First-principles data

B3LYP gives Cs2FeSe2O6 (R-3m, no. 166) a net magnetic moment μ of 0.36 μ_B/atom.
SCAN gives Sr2FeZnO6 (Fm-3m) (at 9 GPa) a net magnetic moment μ of 0.40 μ_B/atom.
r2SCAN+rVV10 predicts that MnAu5Ag2 (I4/mmm) has a net magnetic moment μ of 0.57 μ_B/atom.
r²SCAN gives gadolinium orthovanadate (GdVO4) (I41/amd, no. 141) (-1.6% uniaxial strain along [001]) a net magnetic moment μ of 1.17 μ_B/atom.
GGA-PBEsol predicts that TiFeN (P4/nmm, no. 129) (spins 90° spiral) has a net magnetic moment μ of 0.00 μ_B/atom.
r²SCAN gives PtNi7 (P-6m2, no. 187) (+2.4% biaxial strain in the (0001) plane) a net magnetic moment μ of 0.73 μ_B/atom.
TPSS gives Fe3Pd3Co2 (Pmmm, no. 47) a net magnetic moment μ of 1.61 μ_B/atom.
r²SCAN predicts that Ti4Cr3C2N5 (R3m) has a net magnetic moment μ of 0.54 μ_B/atom.
HSE predicts that neptunium diantimonide (NpSb2) (P4/nmm, no. 129) (remark: not the ground state) has a net magnetic moment μ of 1.06 μ_B/atom.
MS-B86bl gives Gd2AgZn (P4/mmm) (-2% biaxial strain in the (001) plane) a net magnetic moment μ of 3.78 μ_B/atom.
r²SCAN predicts that K6TiV2F18 (P-3m1, no. 164) has a net magnetic moment μ of 0.07 μ_B/atom.
PBEsol+SOC predicts that Co7Cu (Fm-3m, no. 225) has a net magnetic moment μ of 1.42 μ_B/atom.
r²SCAN gives Co5Ni (Cmmm, no. 65) a net magnetic moment μ of 1.63 μ_B/atom.
GGA-PBEsol gives NiZrGeAs (P4/nmm, no. 129) (+1.5% shear strain between [110] and [001]) a net magnetic moment μ of 0.04 μ_B/atom.
LDA predicts that chromium(III) nitride (CrN) (I4/mmm, no. 139) has a net magnetic moment μ of 0.00 μ_B/atom.
v2-sregTM predicts that TiCr2NbO8 (C222, no. 21) (at 4.5 GPa) has a net magnetic moment μ of 0.42 μ_B/atom.
r²SCAN gives Fe2Co3Zn (P-3m1, no. 164) a net magnetic moment μ of 1.64 μ_B/atom.
LDA gives Mg5FeS6 (C2/m, no. 12) a net magnetic moment μ of 0.33 μ_B/atom.
PBEsol+SOC gives CoRuAgCu (Pmm2, no. 25) a net magnetic moment μ of 0.53 μ_B/atom.
LDA predicts that BaCo2Si (P63/mmc, no. 194) has a net magnetic moment μ of 0.28 μ_B/atom.
r²SCAN predicts that Ir2CoAl4 (P4/mmm, no. 123) (on the lattice of Cu2CoAl4) has a net magnetic moment μ of 0.08 μ_B/atom.
WC gives Fe3PtNi4 (Pmmm) (+1% uniaxial strain along [100]) a net magnetic moment μ of 1.36 μ_B/atom.
GGA-PBEsol predicts that Fe3Zn (I4/mmm, no. 139) has a net magnetic moment μ of 1.73 μ_B/atom.
HSE gives Ru2Co2Ag (I4mm) (on the lattice of Ru2Co2Cu) (remark: doubtful: it relaxed to a cell whose proportions differ from the given one's by over 8%) a net magnetic moment μ of 1.58 μ_B/atom.
r²SCAN predicts that Co3CuNi4 (Cm) (+1.5% biaxial strain in the (001) plane) has a net magnetic moment μ of 1.07 μ_B/atom.
r²SCAN gives BaCrF6 (Fm-3m, no. 225) (spins up-up-down) (remark: doubtful: the cells may be in different spin or electronic states, so their differences needn't come from the stated change) a net magnetic moment μ of 0.08 μ_B/atom.
r2SCAN+rVV10 gives Fe3CoNi8 (Cmmm, no. 65) a net magnetic moment μ of 1.38 μ_B/atom.
HSE predicts that Co2Cu3Al3 (Pmmm, no. 47) has a net magnetic moment μ of 0.39 μ_B/atom.
MS0 predicts that Ba3Fe2CuO8 (Pmmm, no. 47) has a net magnetic moment μ of 0.58 μ_B/atom.
PBEsol+SOC gives AlB2-type plutonium diboride (P6/mmm, no. 191) (+1% uniaxial strain along [0001]) (remark: not the ground state) a net magnetic moment μ of 1.03 μ_B/atom.
HISS gives CoPt3 (P4/nmm, no. 129) (on the lattice of CoMn3) a net magnetic moment μ of 0.69 μ_B/atom. In the lab, unstrained Co0.25Pt0.75 (Pm-3m) shows a saturation moment per atom of 0.61 μB.
r²SCAN predicts that Sc4HfTaCo6 (I4/mmm) has a net magnetic moment μ of 0.29 μ_B/atom.